Calculated properties

BaMgLa2O5 in Immm, no. 71 was studied in DFT-r2SCAN, where its lattice constant a equals 3.889 Å, its cell parameter along the b axis equals 6.054 Å and its c-axis lattice parameter equals 11.90 Å. A sheet of GaAlSe3 in Cmc21 (2 layers) was studied in HSE06+D3, where its calculated smallest valence-to-conduction band gap at the same k-point equals 2.989 eV. Lu substituting for Sn in MnSn2 in I4/mcm (1 in 16) was studied in DFT-r2SCAN, where its lattice constant a equals 6.762 Å, its c-axis lattice parameter equals 5.658 Å, its mean dopant–neighbour distance over the 15 closest atoms equals 3.291 Å and its relative change in mean atomic volume equals 0.490 %. Within DFT-PBEsol, a neutral vacancy on the Pt sublattice (V_Pt) (site 1 of 3) in PdPt3Ge2 in Pmc2_1, no. 26 (24-site supercell) is found to have a DOS near EF (about ±0.4 eV) of 0.222 states/eV per atom. KHoS2 in R-3m, no. 166 was studied in DFT-r2SCAN (remark: not the ground state), where its maximum site-projected spin moment equals 3.962 Bohr magnetons. Within DFT-PBEsol, F substituting for O (4-fold site) in Mg2V2O7 in C2/m (1 in 21) is found to have a net μ_spin per cell of 1 Bohr magnetons and a maximum site-projected spin moment of 0.485 Bohr magnetons. Within DFT-r2SCAN, a neutral In-on-Ti antisite in Ti3In in Pm-3n (32-atom cell) is found to have a DOS near EF (about ±0.4 eV) of 1.261 states/eV per atom. In4P3As in R3m, no. 160 was studied in DFT-PBEsol, where its V/N equals 26.1 Å³ per atom. A neutral La vacancy in LaInOSe2 in Aem2 (30-atom cell) was studied in DFT-r2SCAN, where its mean outward relaxation of the nearest neighbours around the defect equals 0.180 Å and its max. displacement of host atoms equals 1.630 Å. A Bi substitutional on Te (Bi_Te) in Ag3VTe4 in P-43m, no. 215 (site fraction 1/16) was studied in MS0 (remark: doubtful: it includes the strain energy of another functional's geometry), where its substitutional energy equals 1.39 eV. An Y substitutional on Ba (Y_Ba) (18-fold site) in Ba3Ir4Ge16 in Fmmm, no. 69 (site fraction 1/6) was studied in PET-OMAD-S (machine-learned potential), where its substitutional energy equals 0.56 eV. the (001) Cd2CuP2O8 surface in P-1, no. 2 (thickness t = 6.5 Å) was studied in TM, where its electron affinity χ equals 5.28 eV. A neutral Hf vacancy in HfNbNiSi2 in C2/m (30-atom cell, from the pure elements) was studied in DFT-r2SCAN, where its ΔEf equals 3.57 eV. the (010) Zn2HfO4 surface in Pbam, no. 55 (thickness t = 14.4 Å) was studied in TASK, where its electron affinity χ equals 1.53 eV. Within PBEsol+DMFT, TmNiSb in F-43m (remark: 4f levels left out) is found to have a calculated energy gap of 0.20 eV. Experimentally, TmNiSb (F-43m) has a band gap of 0.26 eV (polycrystal, 97% dense, Arrhenius fit of the intrinsic resistivity above 750 K). A two-dimensional structure of WMo2Se3Te3 in Cm, no. 8 (1-layer) was studied in r2SCAN+D3(BJ) (remark: doubtful), where its electron affinity χ equals 3.64 eV.